Simulation summary

## Lu5Ni2Pb (space group I4/mcm)
r2SCAN results
shear modulus of elasticity: 20 GPa
elastic modulus (E): 55 GPa

## ZnTi6N4 (space group Cmcm)
r2SCAN results
shear modulus of elasticity: 127 GPa
elastic modulus (E): 319 GPa

## HoRu3C (space group Pm-3m)
r2SCAN results
shear modulus of elasticity: 140 GPa
elastic modulus (E): 351 GPa

## Ag2Si (space group Fm-3m)
r2SCAN results
shear modulus of elasticity: 30 GPa
elastic modulus (E): 82 GPa

## Pd8Ge (space group I4/mmm)
r2SCAN results
shear modulus of elasticity: 30 GPa
elastic modulus (E): 85 GPa

## eta-MgZn2 (space group P63/mmc)
r2SCAN results
shear modulus of elasticity: 42 GPa
elastic modulus (E): 107 GPa
measured: shear modulus 32.6 GPa (single crystal, Hill average of measured single-crystal elastic constants), Young's modulus 68.65 GPa (hexagonal Laves, polycrystal)

## palladous sulfate (PdSO4) (space group C2/c)
r2SCAN+rVV10 results
shear modulus of elasticity: 21 GPa
elastic modulus (E): 52 GPa

## Sc3TaOs4 (space group Im-3m)
r2SCAN results
shear modulus of elasticity: 103 GPa
elastic modulus (E): 266 GPa

## molybdenum digermanide (MoGe2) (space group Pnma)
r2SCAN+rVV10 results
shear modulus of elasticity: 128 GPa
elastic modulus (E): 309 GPa

## Zn2SiTe4 (space group I-4)
r2SCAN results
shear modulus of elasticity: 23 GPa
elastic modulus (E): 56 GPa

## Pd2SbPo (space group P-6m2)
r2SCAN+rVV10 results
shear modulus of elasticity: 27 GPa
elastic modulus (E): 75 GPa

## ScHf (space group Pmma)
r2SCAN results
shear modulus of elasticity: 48 GPa
elastic modulus (E): 120 GPa

## Mg2HfZr2 (space group I4/mmm)
r2SCAN results
shear modulus of elasticity: 41 GPa
elastic modulus (E): 102 GPa

## Ti3Nb2Ge3 (space group P63/mcm)
r2SCAN results
shear modulus of elasticity: 67 GPa
elastic modulus (E): 176 GPa

## Ho5PS4 (space group I4/m)
r2SCAN results
shear modulus of elasticity: 57 GPa
elastic modulus (E): 144 GPa

## Gd2InSbO7 (space group Imma)
r2SCAN results
shear modulus of elasticity: 91 GPa
elastic modulus (E): 233 GPa